| crystal | space group | case | expt. | theory | remark | volume [Å³/atom] |
|---|---|---|---|---|---|---|
| tetragonal Ca2ScNbO6 | P4/mmm, No. 123 | - | - | DFT (PBE) | - | 13.2 |
| HfZrTiS6 | R3 | - | - | DFT-LDA | - | 19.7 |
| tetragonal Co2B | I4/mcm, No. 140 | (001) in-plane biaxial strain of +1.5% | unstrained Co2B (I4/mcm): volume = 8.85 Å³/atom (diffraction) | PET-OMat-S (machine-learned potential) | - | 8.8 |
| orthorhombic ZrTiSiGe | Pmmm, No. 47 | - | - | DFT (PBE) | - | 17.2 |
| orthorhombic InGa3P3Sb | Pmm2, No. 25 | uniaxial [100] strain of -1.2% | - | PET-OMat-S (machine-learned potential) | - | 24.0 |
| cubic Ba2ZrMoO6 | Fm-3m, No. 225 | uniaxial [111] strain of -2.4% | - | SevenNet-l3i5 (machine-learned potential) | - | 14.7 |
| trigonal SnSi2CGe2 | P3m1, No. 156 | - | - | DFT-LDA | - | 17.5 |
| cubic LuRu3C | Pm-3m, No. 221 | (110) in-plane biaxial strain of -2.4% | - | r2SCAN meta-GGA | - | 13.4 |
| rhombohedral InBiSe2 | R-3m, No. 166 | - | - | r2SCAN meta-GGA | - | 28.7 |
| tetragonal Hg2TiMnO6 | P4/mmm, No. 123 | - | - | SevenNet-l3i5 (machine-learned potential) | - | 11.8 |
| pyrite-type AuSb2 | - | - | volume = 24.60 Å³/atom (diffraction) | revTPSS | - | 24.7 |
| orthorhombic K2Sr8Si3S5 | Fmm2, No. 42 | - | - | r2SCAN meta-GGA | - | 30.2 |
| rhombohedral InBNSb | R3m, No. 160 | - | - | DFT (PBEsol) | - | 17.1 |
| InAlPSb | Pmm2 | - | - | revPBE+D3(BJ) | - | 26.6 |
| orthorhombic VRuO4 | Cmmm, No. 65 | - | - | DFT (PBEsol) | - | 9.9 |
| tetragonal Hg4MgSeTe4 | I-4, No. 82 | - | - | DFT-LDA | - | 32.5 |
| tetragonal TlAlH4 | I4/mcm, No. 140 | - | - | PET-MAD-S 1.6 (machine-learned potential) | - | 11.4 |
| monoclinic Li2PdO2 | C2, No. 5 | - | Li2PdO2 (Immm): volume = 10.41 Å³/atom (diffraction) | MACE-MPA-0 (machine-learned potential) | - | 11.0 |
| orthorhombic TiVSi2 | Pmm2, No. 25 | - | - | DFT (PBE) | - | 14.1 |
| hexagonal In2GaAlO6 | P-6m2, No. 187 | (11-20) in-plane biaxial strain of -2% | - | DFT (PBEsol) | - | 11.0 |
| monoclinic ZrSSe | P2/m, No. 10 | - | - | PBE+D3(BJ) | doubtful | 23.2 |
| wurtzite AlSb | P63mc | +0.5% biaxial strain in the (11-20) plane | unstrained AlSb (F-43m): volume = 28.86 Å³/atom (diffraction) | AM05 | - | 29.9 |
| tetragonal Fe13Mn3 | P4/mmm, No. 123 | (001) in-plane biaxial strain of +1.5% | - | MEAM (force field) | - | 12.0 |
| tetragonal VO2 | I4/mmm, No. 139 | (100) in-plane biaxial strain of +1% | unstrained VO2 (P21/c): volume = 9.79 Å³/atom (diffraction) | DFT (PBEsol) | - | 23.1 |
| TiTaCo6 | P4/mmm | +1% uniaxial strain along [100] | - | PET-OMat-S (machine-learned potential) | - | 11.8 |
| trigonal Au3Pd2Cu2Al2 | P3m1, No. 156 | - | - | EAM (force field) | - | 15.6 |
| rhombohedral LiBiS3 | R-3c, No. 167 | - | - | DFT (PBEsol) | - | 21.6 |
| MgZnO2 | Pmn21 | -0.8% biaxial strain in the (001) plane | - | AM05 | - | 11.9 |
| rock-salt TaC | Fm-3m, No. 225 | - | volume = 11.04 Å³/atom (diffraction) | r2SCAN meta-GGA | - | 11.1 |
| In3Ga2AlAs6 | C222 | - | - | PET-OMAD-S (machine-learned potential) | - | 25.4 |
| HfTa3Si4 | Pmm2 | at 5 GPa | - | DFT (PBE) | - | 16.1 |
| Ti4Co5Ni | P4/mmm | -1% biaxial strain in the (110) plane | - | DFT (PBEsol) | - | 12.0 |